First-principles data

Q: What does r2SCAN+rVV10 give for CaCdTe2 (No. 166)?
A: The computed bandgap energy is 1.44 eV.

Q: What does PBEsol give for MgGaAlSi10O24 (No. 1)?
A: The computed bandgap energy is 4.76 eV.

Q: What does HSE06 give for FeCr3N4 (No. 123)?
A: The computed bandgap energy is 1.52 eV.

Task: estimate the GW (G₀W₀@r2SCAN) result for BeSi4O9 (No. 37) (start: r²SCAN).
Answer: computed bandgap energy 9.46 eV

Task: estimate the r2SCAN result for Mg2Ti7O15 (No. 11).
Answer: computed bandgap energy 0.00 eV

Q: What does HSE06 give for LiGeSeS (No. 2)?
A: The computed bandgap energy is 2.40 eV.

Q: What does HSE06 give for Be4ZrN4 (No. 63)?
A: The computed bandgap energy is 3.76 eV.

Task: estimate the HSE06 result for Zn4PS2Br (No. 31).
Answer: computed bandgap energy 2.85 eV

Q: What does HSE06 give for Mg6ZnAlSbTe7 (No. 31)?
A: The computed bandgap energy is 2.35 eV.

Q: What does HSE06 give for Ba15V32Sb2O83(SeO3)15 (No. 1)?
A: The computed bandgap energy is 2.65 eV.

Q: What does HSE06 give for CdIn2GeN4 (No. 82)?
A: The computed bandgap energy is 0.98 eV.

Task: estimate the r2SCAN+U+rVV10 result for ilmenite-type MnGeO3 (R-3).
Answer: computed bandgap energy 2.55 eV

Q: What does HSE06 give for CaAg2SiS4 (No. 23)?
A: The computed bandgap energy is 1.44 eV.

Task: estimate the QSGW result for Ta2SiTe4 (No. 14).
Answer: computed bandgap energy 0.24 eV

Q: What does HSE06 give for DyMoO4Br (No. 2) (remark: 4f levels left out)?
A: The computed bandgap energy is 2.77 eV.

Q: What does r2SCAN give for FeRu2Al3 (Cmmm) (no spin)?
A: The computed bandgap energy is 0.00 eV.

Experimentally, TiIrSb (F-43m) has an optical gap of 2.4 eV (diffuse reflectance).
Q: What does HSE06 give for half-Heusler TiIrSb?
A: The computed bandgap energy is 1.70 eV.

Task: estimate the r2SCAN result for Zr7N9 (No. 12).
Answer: computed bandgap energy 0.00 eV

Q: What does HSE06 give for Pb3HfO8 (P2)?
A: The computed bandgap energy is 1.73 eV.

Task: estimate the HSE06 result for La3Ga3Mo2O12 (No. 1).
Answer: computed bandgap energy 1.30 eV

Q: What does PBEsol give for Lu4GaTe3 (No. 65)?
A: The computed bandgap energy is 0.00 eV.

Task: estimate the r2SCANh result for CaCeY7Mn7O24 (No. 1).
Answer: computed bandgap energy 0.30 eV

Q: What does r2SCAN give for Ti4TcO10 (No. 88)?
A: The computed bandgap energy is 1.28 eV.

Task: estimate the HSE06 result for V8O9 (No. 2).
Answer: computed bandgap energy 1.35 eV